Computed values

When CsK2InCl4 in P2/m is calculated with HSE06+BSE, the binding energy of the lowest zero-momentum exciton is 1.069 eV, the lowest optically allowed excitonic transition energy is 3.373 eV and the index of refraction n at a wavelength of 589 nm accounting for electron-hole attraction is 1.979.

We ran PET-OMat-S (machine-learned potential) on RbIrF₆ (rubidium hexafluoroiridate(V)) in R3̄m, #166 (remark: without LO-TO splitting) and found that its highest Γ-point phonon frequency is 628 cm^-1.

We ran hybrid DFT (HSE06) on Pb₆SSeTe₄ in P3m1, #156 and found that its theoretical direct band gap is 1.121 eV.

We ran SCAN on MgVGe in P4/nmm, #129 (at 4 GPa) and found that its volume per atom is 15.9 Å³/atom.

We ran DFT (r2SCAN) on chalcopyrite cadmium germanium diphosphide in I4̄2d, #122 and found that its volume per atom is 22.5 Å³/atom. Experiment gives it a volume of 22.15 Å³/atom (diffraction).

We ran optB86b-vdW on HfZrSe₂Te₂ in Cm, #8 (-3% biaxial strain in the (100) plane) and found that its theoretical energy gap is 0.00 eV.

When Mg2PbSiBi4 in I-4 is calculated with DFT (r2SCAN), the mean density of states in a window of roughly ±0.2 eV centred on EF is 0.046 states/eV per atom.

When MgCd₂As₂ in P3̄m1, #164 is calculated with WC, the bulk modulus B0 is 62 GPa.

We ran PET-OMat-S (machine-learned potential) on Sr₂ZnSi₃ in Cm, #8 and found that its bulk modulus B0 is 39 GPa.

We ran vdW-DF-cx on Ta2WRh in Fm-3m and found that its bulk modulus B0 is 263 GPa.

We ran r²SCAN+SOC on ordered Zr₂As₀.₅P₀.₅ in Imma, #74 and found that its volume per atom is 19.2 Å³/atom.

We ran DFT (r2SCAN) on B20 PtAl in P2₁3, #198 and found that its volume per atom is 14.5 Å³/atom.

We ran DFT (LDA) on CsRhF6 in R-3 and found that its mean density of states in a window of roughly ±0.2 eV centred on EF is 0.904 states/eV per atom, its spin polarisation of the electronic states near the Fermi level is -99.96 % and its maximum local spin moment is 1.182 μ_B.

When rhombohedral aluminum trifluoride is calculated with DFT (r2SCAN), the volume per atom is 10.7 Å³/atom. In the lab, it shows a volume of 10.92 Å³/atom (diffraction).

We ran optB86b-vdW on Pt₂Cu in C2/c, #15 (on the lattice of Al2Cu) and found that its mean density of states in a window of roughly ±0.2 eV centred on EF is 1.237 states/eV per atom.

We ran PBEsol0 on Cd₂BN₂Cl in C2/c, #15 and found that its volume per atom is 17.1 Å³/atom.

When Ta₂Mo₃ in Fmmm, #69 is calculated with MACE-MPA-0 (machine-learned potential), the bulk modulus B0 is 281 GPa.

We ran HSE06+D3(BJ) on Ca₂LaN₂ in R3̄m, #166 and found that its theoretical energy gap is 0.00 eV.

When Ag₂O₃ (silver sesquioxide) in Fdd2, #43 (+3% uniaxial strain along [001]) is calculated with DFT (r2SCAN), the volume per atom is 12.7 Å³/atom. Experimentally, unstrained Ag2O3 (Fdd2) has a volume of 12.36 Å³/atom (diffraction).

We ran hybrid DFT (HSE06) on TaNb5 in C2/m and found that its mean density of states in a window of roughly ±0.2 eV centred on EF is 1.124 states/eV per atom.

We ran hybrid DFT (HSE06) on BaWO₄ (barium tungsten oxide) in I4₁/amd, #141 and found that its theoretical energy gap is 6.16 eV.

When Co2AlGe2 in P-3m1 is calculated with DFT (LDA), the volume per atom is 12.8 Å³/atom.

We ran SevenNet-0 (machine-learned potential) on Zr₂RhGe in P2₁/m, #11 and found that its enthalpy of formation is -0.82 eV atom⁻¹.

When FrFeF₆ in R3̄, #148 is calculated with DFT-PBEsol, the volume per atom is 17.7 Å³/atom.

When 6H-carborundum (+3% biaxial strain in the (11-20) plane) is calculated with DFT (r2SCAN), the lattice strain perpendicular to the (112̄0) planes is -0.740 %.

We ran rev-vdW-DF2 on ordered WS₀.₇₅Se₁.₂₅ in P3m1, #156 and found that its theoretical direct band gap is 0.747 eV.

We ran TASK on CsGaAsH in P3m1, #156 and found that its conduction-band effective mass is 0.12 mₑ.

We ran Hartree-Fock on Sn₃Se₂I₂ in C2/m, #12 (on the lattice of Sn3S2I2) and found that its theoretical direct band gap is 5.050 eV.

When dhcp palladium in P6₃/mmc, #194 is calculated with DFT (LDA) (remark: doubtful), the mean density of states in a window of roughly ±0.2 eV centred on EF is 2.079 states/eV per atom.

When Hf3ZrN in Pm-3m is calculated with DFT-PBEsol, the volume per atom is 17.8 Å³/atom.

We ran WC on BaPdSiGe₂ in I4mm, #107 (+3% biaxial strain in the (100) plane) and found that its mean density of states in a window of roughly ±0.2 eV centred on EF is 0.388 states/eV per atom.

When Sr2AlTaO6 in R-3 is calculated with hybrid DFT (HSE06), the enthalpy of formation is -3.18 eV atom⁻¹.